compound	space group	case	functional	remark	result	measured
Al2Cu3Ag2	C2/m	-	PBEsol	-	incompressibility 133 GPa	-
Sc3Sb2	R-3m	-	r²SCAN+SOC	-	V/N 25.9 A^3/atom	-
Au2Te2S	C2/m	-	r²SCAN	-	ΔEf 0.00 eV/atom	-
LiEuSF	P4/nmm	-	HSE12s	-	net spin moment 1.75 Bohr magnetons per atom	-
CdPb5S6	C2/m	-	HSE06	-	V/N 25.6 A^3/atom	-
TiW6	R-3m	-	EAM (force field)	-	lowest Γ-point phonon frequency excluding acoustic modes (imaginary reported as negative) 129.0 cm⁻¹	-
AlGa2As3	C222	-	TASK	-	me* 0.17 m₀	-
NbTaLa2O8	Cm	-	r²SCAN+D3(BJ)	doubtful	orientationally averaged effective hole mass (harmonic average) 2.440 m₀	-
Cd4S3Se	I4/mmm	-2% uniaxial strain along [100]	LDA	-	density of states N(E) averaged over approximately EF ± 0.2 eV 0.187 states/eV per atom	-
SnAlMg4	P4/mmm	-	PET-OMAD-S (machine-learned potential)	-	elastic constant C44 24.01 GPa; νH 0.283; longitudinal wave speed cL in a polycrystal 4.952 km/s; polycrystalline shear wave velocity 2.723 km/s; Debye temperature from elastic wave velocities 309.9 K	-
ZnCdSn2P2As2	C2	+2% uniaxial strain along [001]	HSE06	-	V/N 25.6 A^3/atom	-
Al3GaP2Sb2	C2	-	r²SCAN	-	ΔEf -0.44 eV/atom	-
Zn2HgMgSe4	P-4m2	(001) biaxial strain, ε = -3%	PET-OMat-S (machine-learned potential)	-	E_strained − E_unstrained 8.675 meV atom⁻¹; average in-plane stress (σxx + σyy)/2 (tensile > 0) -1.813 GPa	-
VCu2AgSe4	P-42m	-	r²SCAN+SOC	-	orientationally averaged effective hole mass (harmonic average) 0.628 m₀	-
ordered Zn0.75Cd0.25Se	Amm2	-	Stillinger-Weber (force field)	-	V/N 26.4 A^3/atom	-
KNaHfF6	P312	-	r²SCAN	-	V/N 17.5 A^3/atom	-
MoK3O3F3	R3	-	r²SCAN	-	static relative permittivity 6.5	-
SnInCu10	C2/m	-	r²SCAN	without LO-TO splitting	highest optical phonon frequency at Γ 236 cm⁻¹	-
GaAl2N2P	P3m1	-2.25% uniaxial strain along [11-20], other dimensions held	SCAN	-	density of states N(E) averaged over approximately EF ± 0.2 eV 0.071 states/eV per atom	-
Ga3P2Sb	Cm	-	HISS+SOC	-	calculated bandgap 0.87 eV	Ga3P2Sb (alloy, F-43m): band gap 1.7 eV (film, spectroscopic ellipsometry)
Rb6OTe2	Fm-3m	-	r²SCAN+D3(BJ)-ATM	without LO-TO splitting	highest optical phonon frequency at Γ 299 cm⁻¹	-
SiSn	Imm2	-4.5% uniaxial strain along [001]	GFN1-xTB (tight binding)	-	E_strained − E_unstrained 8.038 meV atom⁻¹; σ_uniaxial (tensile > 0) -1.883 GPa	-
ordered CdSe0.5Te0.5	R3m	+2% uniaxial strain parallel to [0001]	r²SCAN	-	lattice parameter a 4.463 Å; c lattice constant 22.44 Å; calculated density 5.551 g/cm3; mean nearest-neighbour distance 2.715 Å; shortest bond length from Se to its first coordination sphere 2.671 Å; distance from Se to its farthest first-shell neighbor 2.711 Å	-
CrRb2F5	P4/mmm	(001) plane strained biaxially by +4.5%, remaining dimensions unchanged	r²SCAN	-	frequency of the highest optical mode at Γ in the computed cell 607.8 cm⁻¹; largest on-site spin moment 2.534 μB; E_strained − E_unstrained 10.68 meV atom⁻¹; average in-plane stress (σxx + σyy)/2 (tensile > 0) 1.848 GPa	-